Simulation summary

vdW-DF-cx run on Fe2P-type Ni₂P finished: mean atomic volume = 10.9 Å³/atom [lab value: volume = 11.17 Å³/atom (diffraction)]
r2SCANh run on EuCdGeS4 in Ama2 finished: mean atomic volume = 24.3 Å³/atom
RPBE run on FeB-type HfSi in Pnma finished: mean atomic volume = 17.5 Å³/atom [lab value: volume = 16.97 Å³/atom (diffraction)]
DFT-PBEsol run on Mg₃Al₂Si₃O₁₂ in Ia-3d, no. 230 finished: mean atomic volume = 9.4 Å³/atom [lab value: volume = 9.40 Å³/atom (diffraction)]
AM05 run on beta-PbO₂ finished: mean atomic volume = 14.3 Å³/atom [lab value: volume = 13.88 Å³/atom (diffraction)]
r2SCAN-L run on K₂CuNbS₄ in Fddd, no. 70 finished: mean atomic volume = 26.1 Å³/atom [lab value: volume = 26.50 Å³/atom (diffraction)]
HSE06+D3 run on sulvanite Cu₃VS₄ finished: mean atomic volume = 18.8 Å³/atom [lab value: volume = 19.59 Å³/atom (diffraction)]
vdW-DF3-opt2 run on hauerite (MnS₂) in Pa-3, no. 205 finished: mean atomic volume = 13.8 Å³/atom [lab value: volume = 18.76 Å³/atom (diffraction)]
DFT-PBEsol run on Ti3AlC2 in P63/mmc finished: mean atomic volume = 12.4 Å³/atom
LAK run on rhombohedral PrAlO₃ finished: mean atomic volume = 10.9 Å³/atom [lab value: volume = 10.78 Å³/atom (diffraction)]
r2SCANh run on Ba₃GeS₅ in Pnma, no. 62 finished: mean atomic volume = 27.9 Å³/atom [lab value: volume = 27.49 Å³/atom (296 K, diffraction)]
rVV10 run on CeCu₂Si₂ in I4/mmm, no. 139 finished: mean atomic volume = 16.7 Å³/atom [lab value: volume = 16.59 Å³/atom (198 K, diffraction)]